DFT results

glaserite-type LuO₈P₂Rb₃
functional: DFT-r2SCAN
high-frequency dielectric constant: 2.67
frequency of the softest optical mode at the Brillouin-zone center: -23 cm-1
highest phonon frequency at Γ with the non-analytical term correction: 1162 cm-1

B₂Mn₃U in P6/mmm
functional: DFT-r2SCAN
total magnetic moment per atom: 0.62 Bohr magnetons per atom

Br₆SbY in C2
functional: HSE06+D3
calculated E_gap: 3.74 eV

ScOs2 in P63/mmc
functional: DFT-r2SCAN
heat of formation: -0.42 eV/atom

La2Cu in C2/m, compare: structure
functional: BEEF-vdW
BEEF-vdW formation energy: -0.102 eV/atom
standard deviation σ_BEEF of the formation energy E_f: 0.052 eV/atom
ensemble spread of the energy difference from the lower-energy structure in the trial report: 18 meV per atom
ensemble probability of a negative energy relative to the trial's reported lower-energy structure: 7 %

CaSn2S3 in P-3m1
functional: DFT-HSE06
calculated smallest direct gap: 0.89 eV

B₂BeN₂ in P3m1
functional: DFT-r2SCAN
mean atomic volume: 6.5 Å³/atom

SbTcW in F4̄3m
functional: optB86b-vdW
heat of formation: 0.25 eV/atom

CeNa₂O₃ in C2/m
functional: r2SCAN+rVV10
total magnetic moment per atom: 0.00 Bohr magnetons per atom

Ba₃S₇Zr₂ in I4/mmm
functional: r2SCAN+rVV10
mass density: 4.26 g/cc
decomposition energy ΔE_d (compound minus competing phases): 7 meV per atom
cohesive energy E_c: 5.55 eV/atom

MoZn₃ in Pm3̄m
functional: DFT-r2SCAN
fraction of incident solar radiation absorbed by a flat surface: 56 %
−Re(ε)/Im(ε) at a wavelength of 633 nm: 0.00
reflectivity R(λ = 633 nm): 40 %

Pt₂Si in Fm3̄m
functional: r2SCAN+rVV10
mean atomic volume: 15.3 Å³/atom
measured: Pt2Si (I4/mmm): volume = 15.49 Å³/atom (diffraction)

AsTl in P3̄m1
functional: DFT-r2SCAN
total magnetic moment per atom: 0.00 Bohr magnetons per atom

SrTi(PO4)2 in C2/c
functional: DFT-HSE06
calculated smallest direct gap: 4.56 eV

Ba₃Hf₂O₇ in I4/mmm
functional: an independent-particle absorption spectrum (r2SCAN, shifted to HSE06's gap)
birefringence Δn at 589 nm: 0.025
optical constant n at 589 nm: 2.02
calculated absorption onset relative to the band gap: 0.16 eV

Th3Sb4 in I-43d
functional: DFT-r2SCAN
heat of formation: -1.11 eV/atom

Be₂GeTa₂ in P4/mbm
functional: DFT-r2SCAN
heat of formation: -0.19 eV/atom

AuScSi in F4̄3m
functional: DFT-r2SCAN
total magnetic moment per atom: 0.00 Bohr magnetons per atom

LiO₂Tl in R3̄m
functional: DFT-r2SCAN
remark: without LO-TO splitting
highest Γ-point phonon frequency: 443 cm-1

Au₃BH₄K₂ in P3
functional: r2SCAN+rVV10, for the best-conducting or the mean polarisation
interband onset energy (interband ε₂ = 1, best-conducting or average polarisation): 1.64 eV
lowest plasmon resonance energy (max-conductivity or avg. polarization): 3.99 eV

Ca₂NTl in Cmcm
functional: DFT-r2SCAN
total magnetic moment per atom: 0.00 Bohr magnetons per atom

Cs2NaLaBr6 in I4/m
functional: DFT-r2SCAN
high-frequency dielectric constant: 2.93

OsO2Cl in P4/mmm
functional: r2SCAN, for the best-conducting or the mean polarisation
lowest plasmon resonance energy (max-conductivity or avg. polarization): 5.83 eV

Co₂Si₂Th in I4/mmm
functional: DFT-r2SCAN
total magnetic moment per atom: 0.29 Bohr magnetons per atom

CuSiP2 in I-42d
functional: DFT-r2SCAN
mass density: 3.60 g/cc
cohesive energy E_c: 4.01 eV/atom
N(E_F): 0.596 per eV per atom

La3Ir4Zn4 in I-43m
functional: DFT-PBE
mean atomic volume: 21.2 Å³/atom

Na2LiF3 in C2/m
functional: DFT-r2SCAN
static ε_r: 8.4

Ga₂Mg₆Pd in P6̄2m
functional: DFT-PBEsol
mass density: 3.82 g/cc
N(E_F): 0.39 per eV per atom

Nd₅Sb₃ in P6₃/mcm
functional: r2SCAN+rVV10
mass density: 7.44 g/cc
decomposition energy ΔE_d (compound minus competing phases): -20 meV per atom
N(E_F): 0.84 per eV per atom

Bi₂Pd in Fm3̄m
functional: r2SCAN+rVV10
total magnetic moment per atom: 0.00 Bohr magnetons per atom

AlO₄V in C2/m
functional: r2SCAN+rVV10
frequency of the softest optical mode at the Brillouin-zone center: 137 cm-1
highest phonon frequency at Γ with the non-analytical term correction: 1082 cm-1
average frequency of the IR-active modes: 272 cm-1

Pb2MoO5 in C2/m
functional: G0W0 with spin-orbit coupling
calculated E_gap: 4.46 eV
measured: band gap = 4.25 eV (single crystal, optical absorption edge)